Computed values

TiMoN2F4 (space group Amm2) by PET-MAD-S 1.6+D3(BJ) (machine-learned potential) → atomic volume 15 Å3/atom
ordered Ge0.875Sn0.125 (space group Pmn21) by DFT-PBEsol → atomic volume 24 Å3/atom
HfTi3NbN5 (space group R3m) by DFT-PBE → atomic volume 10 Å3/atom
Eu2Co15Ga2 (space group R-3m) by PBE+U → atomic volume 13 Å3/atom
Sn2SeTe (space group P4/mmm), +2.25% biaxial strain in the (100) plane by r2SCAN+rVV10 → atomic volume 30 Å3/atom
Tl2In2IClBr2 (space group P4mm), -1.2% uniaxial strain along [110] by PET-OMAD-S (machine-learned potential) → atomic volume 30 Å3/atom
PbSrZrSnO6 (space group P4/mmm) by DFT-PBEsol → atomic volume 14 Å3/atom
lithium ditungstate (space group P-1), -2% biaxial strain in the (001) plane by PET-OMat-S (machine-learned potential) → atomic volume 13 Å3/atom [observed: unstrained Li2W2O7 (P-1): volume = 12.26 Å³/atom (diffraction)]